DFT results

| Formula | Space group | System | lab value | Theory | Remark | Result |
|---|---|---|---|---|---|---|
| Ga1 P1 | - | constrained to the GaAs lattice | unstrained Ga1 P1 (zinc blende, F-43m): highest zone-centre phonon 367 cm⁻¹ (Raman spectroscopy) | GGA-PBE | without LO-TO splitting | highest zone-center phonon frequency 294 cm⁻¹ |
| Co1 Cu1 W2 | #123 | - | - | GGA-PBE | - | density of states within about 0.2 eV of the Fermi level 0.956 states/eV per atom; mean Fermi velocity 3.821 10⁵ m/s |
| Cd1 O2 Zn1 | #156 | +2% biaxial strain parallel to (0001), zero out-of-plane strain | - | GGA-PBE | - | energy relative to the unstrained cell 7.196 meV/atom; mean in-plane stress, positive in tension 4.015 GPa |
| InGa2As3 | I-4m2 | +1.2% biaxial strain in the (001) plane | - | GGA-PBEsol | - | energy relative to the unstrained cell 2.093 meV/atom; mean in-plane stress, positive in tension 1.135 GPa |
| CoNi4Si10 | R-3m | - | - | GGA-PBEsol | - | density of states within about 0.4 eV of the Fermi level 0.230 states/eV per atom |
| Ca1 Mn1 O1 S1 | #47 | - | - | MACE-MPA-0 (machine-learned potential) | without LO-TO splitting | highest zone-center phonon frequency 391 cm⁻¹ |
| Ag1 Sb1 Se2 | #156 | - | Ag1 Sb1 Se2 (Fm-3m): formation enthalpy -0.236 eV/atom (298 K, EMF) | PET-OMAD-S (machine-learned potential) | - | formation energy -0.02 eV per atom |
| Bi1 Ga1 Pd3 S2 | #166 | (10-10)-plane biaxial strain: -3% | - | SevenNet-l3i5 (machine-learned potential) | - | volume 18.7 Å³ per atom |
| Mo1 N2 Ti1 | #164 | - | - | GGA-PBEsol | without LO-TO splitting | highest zone-center phonon frequency 622 cm⁻¹ |
| O6 Ru1 Sr2 Ti1 | #123 | - | - | GGA-PBE | doubtful | net magnetic moment 0.02 μB per atom |
| Ge7 Si4 Sn1 | #156 | (0001)-plane biaxial strain: +1% | - | PET-MAD-S 1.6 (machine-learned potential) | - | volume 23.2 Å³ per atom |
| Se4 Sn1 Ti1 | #164 | constrained to the SnGeSe<sub>4</sub> lattice | - | DFT-LDA | - | density of states within about 0.2 eV of the Fermi level 0.183 states/eV per atom |
| Mg1 O4 Zn3 | #38 | ε = +2% along [100], all other strain components zero | - | GGA-PBEsol | - | mean electron effective mass 0.21 electron masses |
| In1 N4 Sc3 | #25 | +3% biaxial strain parallel to (001), zero out-of-plane strain | - | GGA-PBE | - | theoretical smallest direct gap 1.164 eV |
| TiW2 | Fmmm | - | - | GGA-PBEsol | - | volume 15.7 Å³ per atom |
| Ag1 Cr1 S2 | #12 | (001)-plane biaxial strain: +2.4% | - | MACE-MPA-0 (machine-learned potential) | doubtful | energy relative to the unstrained cell 9.912 meV/atom; mean in-plane stress, positive in tension 3.060 GPa |
| Al2 Nb1 O8 Ta1 | #8 | (001)-plane biaxial strain: +3.6% | - | GGA-PBE | doubtful | hole mass (harmonic mean over directions) 3.402 m_e |
| In1 N2 Y1 | #160 | - | - | PET-MAD-S 1.6+D3(BJ) (machine-learned potential) | without LO-TO splitting | highest zone-center phonon frequency 571 cm⁻¹ |
| Ca1 Hf2 O6 Sr1 | #123 | - | - | MACE-MPA-0+D3(BJ) (machine-learned potential) | - | shear modulus (Hill average) 90.63 GPa; Young's modulus (Hill average) 231.5 GPa; elastic constant C11 357.0 GPa; elastic constant C12 82.19 GPa; elastic constant C13 80.22 GPa; elastic constant C33 359.4 GPa |
| Al3 In1 N4 | #38 | Ima2 ordered phase | - | r²SCAN | - | volume 11.6 Å³ per atom |
| Ge2 Pb1 Sn1 | #115 | uniaxial strain ∥ [001]: -1% | - | GGA-PBEsol | - | lattice constant a 4.404 Å; lattice constant c 6.148 Å; density 6.561 g/cm³; mean distance to the nearest neighbour 2.673 Å; shortest distance from Ge to its first shell of neighbours 2.660 Å; longest distance from Ge to its first shell of neighbours 2.711 Å |
| Ca1 O6 Pb1 Ti2 | #107 | - | - | GGA-PBE | - | lowest optical phonon at the zone centre (negative if imaginary) -51.42 cm⁻¹; mean electronic relative permittivity 5.541; long-wavelength refractive index (mean over directions) 2.354; birefringence (extraordinary less ordinary index) -0.114 |
| Ge1 Si6 Sn1 | #160 | - | - | revPBE | - | volume 22.9 Å³ per atom |
| Li1 Na1 O2 V1 | #6 | - | - | rSCAN | - | net magnetic moment 0.00 μB per atom |